BaPbHfZrO6 (Pmmm) (+2% uniaxial strain along [010], other dimensions held) was studied in GGA-PBEsol, where its calculated smallest direct gap equals 3.578 eV.

Experiment gives unstrained BaF2 (fluorite, Fm-3m) a smallest direct gap of 11.0 eV (single crystal, Γ15-Γ1 interband transition, above exciton peak, reflection spectra). barium difluoride (Fm-3m, No. 225) (cell parameters taken from SrF2) was studied in HSE, where its calculated smallest direct gap equals 9.584 eV.

Measurements on K0.5Bi0.5TiO3 (alloy, P4mm) find an optical gap of 3.01 eV (ceramic, direct-gap Tauc plot, UV-visible Tauc plot). Bi1 K1 O6 Ti2 (P4/mmm, No. 123) was studied in PBE0, where its calculated smallest direct gap equals 4.400 eV.

B1 Cd2 O6 V1 (R3, No. 146) was studied in r²SCAN, where its calculated smallest direct gap equals 2.935 eV.

Within HSE06@PBE, zirconium chloride (P2/c, No. 13) (+1.5% (010) biaxial strain) is found to have a calculated smallest direct gap of 5.221 eV.

In the lab, unstrained SrTiO3 (perovskite, Pm-3m) shows a smallest direct gap of 3.75 eV (ellipsometry). Within GLLB-SC, cubic strontium titanium oxide (Pm-3m, No. 221) (ε = +2.4% along [111], all other strain components zero) is found to have a calculated smallest direct gap of 4.161 eV.

Within HSE, a sheet of stannous sulfide (+1.6% uniaxial strain along the shortest lattice vector) (remark: doubtful: the k-points may have missed a band edge, or a crossing of bands) is found to have a calculated smallest direct gap of 1.898 eV.

Within rSCAN, Al5 B1 N6 (P3m1, No. 156) is found to have a calculated smallest direct gap of 4.474 eV.

tetragonal strontium acetylide (I4/mmm, No. 139) was studied in DFT-LDA, where its calculated smallest direct gap equals 2.341 eV.

Experimentally, Mo2Se3Te (alloy, P63/mmc) has an optical gap of 1.42 eV (1 layer, photoluminescence peak). Mo2Se3Te (P3m1) (-2% biaxial strain in the (0001) plane) was studied in PBE0, where its calculated smallest direct gap equals 2.385 eV.

In the lab, unstrained LiTaO3 (R3c) shows a smallest direct gap of 4.9 eV (298 K). Within HSE06@PBE, lithium metatantalate (R-3c, No. 167) (+1.5% (0001) biaxial strain) is found to have a calculated smallest direct gap of 5.139 eV.

Pb1 S2 Zn1 (P-6m2, No. 187) was studied in r2SCAN+rVV10, where its calculated smallest direct gap equals 0.697 eV.

Nb1 O6 Rb2 Ta1 (Pm, No. 6) was studied in PBE0@PBE, where its calculated smallest direct gap equals 5.027 eV.

In experiments on unstrained Cu2O (cuprite, Pn-3m), the band gap is 2.1 eV. Within HSE, Cu2O (Pn-3m) (+1.5% uniaxial strain along [110]) is found to have a calculated smallest direct gap of 2.049 eV.

Within GW (G0W0 from PBE), MgCd2O3 (P-3m1) is found to have a calculated smallest direct gap of 1.522 eV.

Within HSE, As1 I1 Pb1 Sr1 (Pmm2, No. 25) is found to have a calculated smallest direct gap of 1.680 eV.

Within HSE06@PBE, ordered In0.75Ga0.25Se (P3m1, No. 156) (-1% (11-20) biaxial strain) is found to have a calculated smallest direct gap of 0.937 eV.

Within HSE06@PBE, a sheet of ordered W0.5Mo0.5Se2 (uniaxially strained in-plane by +1.5%, normal to a shortest lattice vector, remaining dimensions unchanged) is found to have a calculated smallest direct gap of 2.046 eV.

Within PBE+D3, orthorhombic zinc silicon nitride (-3% uniaxial strain parallel to [001]) is found to have a calculated smallest direct gap of 3.949 eV.

Within HSE06@PBE, ordered WSe1.5Te0.5 (P3m1, No. 156) (-1% (0001) biaxial strain) is found to have a calculated smallest direct gap of 1.863 eV.

Within PBE+D3(BJ), Cl8 Hf1 Sn1 (P2, No. 3) (-4.5% uniaxial strain parallel to [100]) is found to have a calculated smallest direct gap of 2.575 eV.

Experiment gives W0.5Mo0.5S2 (alloy, P63/mmc) a smallest direct gap of 1.86 eV (300 K, A exciton transition energy, exciton binding not added). Within vdW-DF, ordered W0.5Mo0.5S2 (P-6m2, No. 187) is found to have a calculated smallest direct gap of 1.347 eV.

CdHgTe2 (P3m1) (-3% uniaxial strain along [11-20]) was studied in mBJ, where its calculated smallest direct gap equals 0.538 eV.

LaScAl2O6 (Fm-3m) was studied in GW (G0W0 from PBE), where its calculated smallest direct gap equals 3.319 eV.